Computed values

formula & space group & case & experiment & functional & remark & calculated electronic band gap [eV] \\
\hline
Na3RhO4 & I4/mmm & - & - & vdW-DF2 & - & 0.00 \\
Zr$_2$Cr$_2$CN$_3$ & Imm2 & at the lattice parameters of Zr$_2$Mo$_2$CN$_3$ & - & PBEsol & - & 0.00 \\
rhombohedral silver fulminate (AgNCO) & - & - & - & B3LYP & - & 4.63 \\
Sn$_2$SSe$_3$ & Pmm2 & - & - & r2SCAN+rVV10 & - & 0.00 \\
cesium silver sulfide (CsAgS$_3$) & C2/c & +1% equibiaxial strain in (001) & - & evGW0@r2SCAN & - & 3.30 \\
D024 ZrPd$_3$ & P6$_3$/mmc & - & - & HSE06 & - & 0.00 \\
Ta-Co compound Ta$_3$Co$_5$ & Cmmm & P = 16 GPa & - & SG4 & - & 0.00 \\
W$_2$CrSe$_4$Te$_2$ & P3m1 & +0.75% equibiaxial strain in (0001) & - & evGW@r2SCAN & - & 0.64 \\
C6Br8O4 & P-1 & at 3 GPa & - & vdW-DF3-opt1 & - & 1.84 \\
Fe-Co-Pd compound FeCo$_4$Pd & P3m1 & - & - & LDA & - & 0.00 \\
TaAsSe & P4/nmm & - & - & WC & - & 0.00 \\
WC-type NbN & - & - & NbN (Fm-3m): band gap = 0 eV (a metal, no gap) & rMS-RPBEl & - & 0.00 \\
MgHg2ZnTe4 & Pmm2 & - & - & B3LYP & - & 1.40 \\
Pd-Ag-Sn compound Pd$_3$Ag$_2$Sn & Cmmm & - & - & HSE06 & - & 0.00 \\
chromium manganese telluride (CrMn$_3$Te$_8$) & R$\bar{3}$m & - & - & N12-SX & - & 0.00 \\
Y-Au-Ga compound YAuGa & C2/m & - & - & r²SCAN & - & 0.00 \\
gold tin bismuth antimonide (Au$_6$Sn$_2$Bi$_3$Sb) & Amm2 & uniaxially strained by +1.6% along [001] & - & HSE12 & - & 0.00 \\
molybdenum sulfide (MoS$_2$) & P$\bar{6}$m2 & - & - & rev-vdW-DF2 & - & 1.21 \\
Co4NiVS8 & R3m & - & - & HSE06 & doubtful & 0.53 \\
Ni$_2$SSe & P4$_2$/mcm & - & - & HSE06 & doubtful & 0.76 \\
beta-Zn2V2O7 & C2/m & -1.5% biaxial strain in the (001) plane & - & PBEsol & doubtful: it relaxed to a cell whose proportions differ from the given one's by over 8% & 1.82 \\
manganese aluminum boride (MnAlB) & C2/m & biaxially strained by +3.6% in the (001) plane, cell otherwise fixed & - & HSE06 & - & 0.74 \\
cesium lithium indium chloride (Cs$_2$LiInCl$_6$) & Fm$\bar{3}$m & - & - & HSE06 & - & 4.31 \\
strontium lithium oxide (SrLi$_2$O$_2$) & I4$_1$/amd & - & - & r²SCAN & - & 3.76 \\
SbO$_2$ & I4$_1$/amd & at the lattice parameters of BiO$_2$ & unstrained SbO2 (Pna21): band gap = 3.26 eV (powder, UV-vis absorption at room temperature) & HSE06 & - & 0.00 \\
Na2Ni3O4 & Immm & - & - & HSE06 & - & 2.71 \\
cesium lutetium indium iodide (Cs$_2$LuInI$_6$) & I4/mmm & - & - & r2SCANh & - & 3.34 \\
BaNi3Si & P4/nmm & - & - & HSE06 & - & 0.00 \\
ZnCs2CdF6 & P4/mmm & at 3 GPa & - & HSE06 & - & 5.57 \\
ZnSiO$_3$ & Amm2 & at the lattice parameters of ZnGeO$_3$ & - & HSE06 & - & 4.52 \\
magnesium rhodium oxide (Mg$_3$RhO$_6$) & R$\bar{3}$ & - & - & PBEsol+DMFT & doubtful: a missing or small moment may come from starting with too little spin, or none & 0.00 \\
La$_2$Co$_2$PbGe$_3$Si$_2$ & Cm & - & - & r²SCAN & - & 0.00 \\